Pb2BiNbO6 [#146] / rev-vdW-DF2 / calculated Eg (direct) 2.590 eV
PbTe [#194] / hybrid DFT (HSE06) / calculated Eg (direct) 0.502 eV / median optical transition energy 2.985 eV [measured: PbTe (rocksalt, Fm-3m): smallest direct gap 0.32 eV (300 K, direct)]
Pb3ZnSTe3 [#160] / DFT (r2SCAN) / calculated Eg (direct) 1.389 eV
Sr2LaNbO6 [#12] / GW (G0W0 from r2SCAN) / calculated Eg (direct) 5.086 eV
SrAsH [#160] / r2SCAN-L / calculated Eg (direct) 1.863 eV
C10H8N2Se2 [#14], cell parameters taken from C10H8N2S2 / HSE06+D3(BJ) / calculated Eg (direct) 3.497 eV
Sc2TaNbO8 [#30], under 8 GPa pressure / hybrid DFT (HSE06) / calculated Eg (direct) 4.715 eV
Sb2Ga2SSe5 [#8], +1.5% axial strain in the [001] direction / r2SCAN+D4 / calculated Eg (direct) 0.905 eV
La2AgAuO4 [#2], +2% strain along [010], no Poisson relaxation / hybrid DFT (HSE06) / calculated Eg (direct) 3.068 eV / E(ε) − E(0) 2.487 meV per atom / uniaxial stress (+ tensile, − compressive) 2.370 GPa
cinnabar (HgS) [P3221], +3% shear strain between [1-100] and [11-20] / MS0 / calculated Eg (direct) 2.090 eV [measured: unstrained HgS (P3221): band gap 2.0 eV]
MgSnSi2O7 [#5], cell parameters taken from MgTiSi2O7 / sX-LDA / calculated Eg (direct) 5.700 eV / median optical transition energy 13.87 eV
GeCl2Br2 [C2/c], at 3 GPa / DD-RSH-CAM / calculated Eg (direct) 5.984 eV
Na2CaHfTe4 [P2/m], +1% biaxial strain in the (010) plane / DD-PBE0 / calculated Eg (direct) 0.919 eV
Zr2Hf2PtSe10 [#156] / BEEF-vdW / calculated Eg (direct) 0.904 eV
GaScO3 [Cmcm], on the lattice of GaAlO3 / hybrid DFT (HSE06) / calculated Eg (direct) 5.265 eV
Ca2TiSnO6 [#225] / HSEsol / calculated Eg (direct) 4.839 eV
LaTlTe2 [#166] / HSE06@PBE / calculated Eg (direct) 2.287 eV
α-N [#205], -3.6% strain along [110], no Poisson relaxation / rev-vdW-DF2 / calculated Eg (direct) 6.997 eV [measured: N2 (Pa-3): optical gap 8.5 eV (film, 6 K, VUV absorption)]
Nb2MoO8 [#35], under 5 GPa pressure / MS-PBEl / calculated Eg (direct) 1.965 eV
C7H6As2 [#4], cell parameters taken from C7H6P2 / rVV10 / calculated Eg (direct) 1.624 eV
ordered Si0.375Ge0.625O2 [#1] / DFT-PBEsol / calculated Eg (direct) 3.986 eV
In8AsP3Sb4 [#5] / PBE0-1/3 / calculated Eg (direct) 1.699 eV
Sn5S2SeTe2 [I4mm] / mTASK / calculated Eg (direct) 0.659 eV
Mg2SnCdS4 [#12] / DFT-PBEsol / calculated Eg (direct) 1.859 eV
AlGa3Te3Se [#8] / optB88-vdW / calculated Eg (direct) 0.899 eV
Ti2Br3ClI2 [Pm], +4.5% shear strain between [001] and [010] / HSE06+D3 / calculated Eg (direct) 1.596 eV / E(ε) − E(0) 0.707 meV per atom / shear stress component 0.160 GPa
Na3TaF8 [#15], under 2 GPa pressure / GW (G0W0 from PBE) / calculated Eg (direct) 9.283 eV
CuAlW2O8 [#164] / hybrid DFT (HSE06) / calculated Eg (direct) 3.872 eV / median optical transition energy 9.975 eV
C5H8Te3 [#15], under 2 GPa pressure / HISS+SOC / calculated Eg (direct) 1.347 eV
Al5Sb3Te3 [#25], biaxial ε∥ = +0.5%, (001) plane / hybrid DFT (HSE06) / calculated Eg (direct) 1.583 eV / E(ε) − E(0) 0.331 meV per atom / avg. in-plane stress (+ = tension) 0.347 GPa
Pb2MgCdSn2Se6 [C2], -1.5% biaxial strain in the (010) plane, other dimensions held / hybrid DFT (HSE06) / calculated Eg (direct) 0.738 eV / E(ε) − E(0) 5.045 meV per atom / avg. in-plane stress (+ = tension) -2.044 GPa
CuCd2GaS4 [#121], -0.5% axial strain in the [001] direction / PBEsol0 / calculated Eg (direct) 2.482 eV